Computed values

At the HSE06 level, SmScO3 (space group Pnma) (remark: 4f levels left out) shows a computed bandgap energy of 6.23 eV. Experimentally, SmScO3 (Pnma) has a band gap of 5.55 eV (film, ellipsometry).